Simulation summary

In the lab, K2PdP2 (Cmcm) shows a volume of 26.05 Å³/atom (diffraction). When K2PdP2 in Cmcm is calculated with r2SCAN, the volume is 26.4 Å³/atom.
When Rh4Pt4Sb in I4/mmm is calculated with r2SCAN, the volume is 15.0 Å³/atom.
When NaBeN in P6_3/mmc is calculated with PBE, the volume is 10.2 Å³/atom.
When MoFeSi in Cmcm is calculated with PBE, the volume is 12.4 Å³/atom.
We ran r2SCAN on Pd3Se2S4 in C2/c and found that its volume is 22.7 Å³/atom.
When BaGaGe in P6_3/mmc is calculated with r2SCAN, the volume is 27.9 Å³/atom.
When CdZn2BeTe4 in I-42m is calculated with r2SCANh, the volume is 28.3 Å³/atom.
When KAg2Bi in Cmmm is calculated with r2SCAN, the volume is 35.2 Å³/atom.
We ran r2SCAN on MnBe4Al in F-43m and found that its volume is 9.6 Å³/atom.
When LuYAl2O6 in P21/m is calculated with r2SCAN, the volume is 10.1 Å³/atom.
We ran r2SCAN on AgFeSe2 in Pna2_1 and found that its volume is 24.1 Å³/atom.
We ran r2SCAN on η-Ti3N2 in R-3m and found that its volume is 11.2 Å³/atom.
We ran r2SCAN+rVV10 on MgH2F4 in Pnnm and found that its volume is 9.9 Å³/atom.
We ran r2SCAN+rVV10 on AgMnF6 in P-1 and found that its volume is 12.2 Å³/atom.
We ran r2SCAN+rVV10 on Tl2Au2HfSe4 in C222 (spin-unpolarized) and found that its volume is 27.1 Å³/atom.
When CaMn2P2 in P-3m1 is calculated with r2SCAN, the volume is 19.5 Å³/atom.